Hf₂VN₃ [P-3m1, #164], W_V center, substitution level 1/4 by r2SCAN+SOC (remark: doubtful: it includes the strain energy of another functional's geometry) -> ΔE_sub 2.39 eV
ordered GeSe₀.₇₅Te₀.₂₅ [P2₁/m, #11], nanosheet, 2-layer stack by mBEEF -> VBM depth below vacuum 4.95 eV
CuGaOS [P21/c], (001) surface, 5.9 Å film by HSEsol -> computed VBM–CBM gap 3.41 eV
Nb₂V₃Al [R-3m, #166], neutral Vac_Nb center, relative to the pure elements, supercell of 24 atoms by PBEsol -> E_f 4.28 eV
LaBi₃, (100) thin film, film thickness ca. 9 Å, Miller indices {110} in the underlying tetragonal lattice, Sb substitution at the outermost Bi positions by r2SCAN -> WF 3.68 eV
ZrTi₄Co [P4/mmm, #123], (110) surface, slab thickness = 8.3 Å by PBEsol -> DOS near EF (about ±0.2 eV) 1.284 states/eV per atom
Nb₂MoWS₆Se₂ [P1, #1] by rev-vdW-DF2 -> E_form -1.02 eV atom⁻¹
CaZnP [C2/m, #12] by PBEsol+D3(BJ) (remark: doubtful: it includes the strain energy of another functional's geometry) -> E_form -0.78 eV atom⁻¹
Ti₃Zn₃N [Fd-3m, #227] by MS-B86bl (remark: doubtful: it includes the strain energy of another functional's geometry) -> E_form -0.72 eV atom⁻¹
KTcO₃ [P2₁/m, #11] by SevenNet-l3i5 (machine-learned potential) (remark: without LO-TO splitting) -> top zone-centre optical mode 887 1/cm
V₂CGe MAX phase, (11-20) surface, slab thickness = 7.4 Å by HSE06 -> WF 4.06 eV
Mg₅LaAg₄ [P4/mmm, #123], (110) surface, slab thickness = 9.3 Å by HSE06 (remark: doubtful: it includes the strain energy of another functional's geometry) -> specific surface energy 0.82 J/m2
Ni₅Cu₇ [P3m1, #156] by PBEsol -> lattice parameter a 2.482 Å, cell parameter along the c axis 24.49 Å
In5N2As2Sb [R3m] by PET-OMAD-S (machine-learned potential) (remark: without LO-TO splitting) -> top zone-centre optical mode 511 1/cm
ZnTa2O6 [Imm2], (100) surface, 11.3 Å film by MACE-MPA-0 (machine-learned potential) -> specific surface energy 0.80 J/m2
Sr₂TiO₃F₂ [P4/nmm, #129], (100) surface, slab thickness = 5.6 Å by r2SCAN -> computed VBM–CBM gap 3.32 eV [measured: bulk Sr2TiO3F2 (P4/nmm): band gap = 3.36 eV (powder, 295 K, diffuse reflectance)]